Computed values

TlSc2C in R-3m, rhombohedral was studied in DFT (r2SCAN), where its magnetization M equals 0.00 μ_B/atom.
Within r2SCAN+rVV10, the (112) surface of LiMg2SbP in Cmcm is found to have an E_surf of 0.62 J m⁻².
SnNiNa2O4 in P2/m, monoclinic was studied in r2SCAN+U, where its incompressibility equals 116 GPa.
Within DFT (r2SCAN), Ti2HfBiO8 in P-42m, tetragonal is found to have a theoretical density of 6.29 g/cm3, an E_hull (compound itself excluded from the hull) of 132 meV atom⁻¹ and a cohesive energy of the solid of 6.16 eV atom⁻¹.
spinel cadmium aluminate in Fd-3m, cubic (wavelength: 213, thickness: 1000, diameter: 30, bias: 2, gap: HSE06, bands: semilocal, hole mobility: 2) was studied in a device simulation on DFT inputs (remark: with an input set by hand), where its hole mobility in the photodiode equals 2.0 cm² V⁻¹ s⁻¹.
Within r2SCAN+D4 with independent particles and HSE06's gap, at long wavelengths, Ge19S22 in Amm2 is found to have a zero-frequency birefringence at the independent-particle level of 0.440 and a n(0) (IPA) of 2.67.
V3NbO10 in I4/mmm, tetragonal was studied in r2SCAN, of the electrons alone, at long wavelengths, where its n_max − n_min equals 0.253 and its refraction index equals 2.630.
Within r2SCAN+U, PtNiO3 in C2/m, monoclinic is found to have an incompressibility of 121 GPa.
CaSiTeO6 in P2_1/c, monoclinic was studied in hybrid DFT (HSE06), where its lattice contribution to the a-axis thermal conductivity at 300 K (HSE06 + BTE) equals 2.36 W/(m K), its κ_lat along the b axis at 300 K from the phonon Boltzmann equation in HSE06 equals 2.72 W/(m K), its BTE-predicted c-direction phonon thermal conductivity κ_ph at 300 K in HSE06 equals 3.08 W/(m K), its phonon MFP at 50% of cumulative κ_L at 300 K from the HSE06 Boltzmann transport equation equals 16.3 nm, its κ_L,avg (300 K, isotopically pure, BTE, HSE06) equals 2.73 W/(m K) and its HSE06-BTE ratio of four-phonon to total scattering for heat-conducting modes at T = 300 K equals 11.9 %.
Within hybrid DFT (HSE06), Tm9Ca4H4O8F15 in P2_1/m, monoclinic (remark: 4f levels left out) is found to have a computed min. direct gap of 5.29 eV and a computed band gap with SOC of 4.90 eV.
Within DFT (r2SCAN), Nb5C4N in R3m is found to have a shear modulus μ of 186 GPa and a Young's modulus of elasticity of 466 GPa.
Within DFT (r2SCAN), the (118) surface of Dy5Ga2Sn9 in Immm is found to have a vacuum work function of 3.80 eV.
Zr15Mg4O34 in P-1, triclinic was studied in DFT (r2SCAN), where its theoretical density equals 5.43 g/cm3, its E_hull (compound itself excluded from the hull) equals 68 meV atom⁻¹ and its cohesive energy of the solid equals 7.11 eV atom⁻¹.
ZrHf2N2 in R3m, rhombohedral was studied in r2SCAN, with independent particles, where its film extinction coefficient at 193 nm equals 1.77 and its refractive index n of the film at 193 nm equals 2.38.
Ta6CoZnCu8O24 in P1, triclinic was studied in r2SCAN+U, where its ΔH_f equals -2.06 eV atom⁻¹.
MgZnTe2 in I-42d was studied in hybrid DFT (HSE06), where its computed min. direct gap equals 2.79 eV.
Within DFT (r2SCAN), GaRh3O6 in R-3 is found to have a ΔH_f of -1.16 eV atom⁻¹.
Within G0W0 from r2SCAN, GeNbCl5F3 in P-1, triclinic is found to have a computed difference between the direct and fundamental G0W0 band gaps without excitonic effects of 0.00 eV.
The (101) surface of Ag2SnTeSe2 in Cmc21 was studied in r2SCAN+rVV10, where its E_surf equals 0.38 J m⁻².
ordered Ga0.5Al1.5O3 in R3, rhombohedral was studied in DFT (r2SCAN), where its magnetization M equals 0.00 μ_B/atom.
Ba4PbBi3O12 in R-3 was studied in DFT (r2SCAN), where its ΔH_f equals -1.97 eV atom⁻¹.
Within r2SCAN+DMFT at 600 K with U = 5.3 eV and J = 0.67 eV, VRu2O6 in P4_2/mnm, tetragonal (u: 5.3, j: 0.67, double counting: following, bands: r2scan, kelvin: 600) is found to have a resistivity change with the assumed scattering rate scaled by 0.1 of 57 %.
In2TeSe2 in I41md was studied in r2SCAN+rVV10, where its magnetization M equals 0.00 μ_B/atom.
Within r2SCAN+rVV10, Cu3K2Se3 in Cmc2_1, orthorhombic is found to have a ΔH_f of -0.62 eV atom⁻¹.
Within HSE06, on the structure from r2SCAN+U, of the electrons alone, at long wavelengths, Be3FeO4 in P-43m is found to have a n_max − n_min of 0.058 and a refraction index of 1.860.
Within r2SCAN with the gap of G0W0 from r2SCAN, with independent particles, NiCoZr2GeSb in R3m, rhombohedral (gap: G0W0, wavelength: 365, period: 100, width: 30, height: 150) is found to have a refractive index n of the film at 365 nm of 3.93 and a film extinction coefficient at 365 nm of 3.02.
Within DFT (r2SCAN), O'3-NaNiO2 in C2/m is found to have an average volume per atom of 9.8 Å³ per atom. Experiment gives it a volume of 9.98 Å³/atom (diffraction).
Within r2SCAN+rVV10, ordered Sn0.5Ge0.5S in P2_1, monoclinic is found to have an average volume per atom of 24.6 Å³ per atom.
bismuth fluoride in P6_3/mmc, hexagonal was studied in DFT (r2SCAN), where its theoretical density equals 8.57 g/cm3 and its cohesive energy of the solid equals 3.80 eV atom⁻¹. Experimentally, BiF3 (phase not stated) has a density of 8.32 g/cm³ and a cohesive energy of 3.47 eV per atom (heats of formation).
chalcopyrite InAuS2 was studied in r2SCAN+rVV10, where its average volume per atom equals 23.8 Å³ per atom.
Within r2SCAN+rVV10, YMnTe4 in P4/nmm is found to have a theoretical density of 5.90 g/cm3, an E_hull (compound itself excluded from the hull) of 11 meV atom⁻¹, a cohesive energy of the solid of 3.87 eV atom⁻¹ and a DOS(E_F) of 0.12 per eV per atom.
The (0001) surface of SnLaPb2TlSe4S in P6_3mc, hexagonal was studied in DFT (r2SCAN) (remark: may be polar), where its E_surf equals 0.30 J m⁻².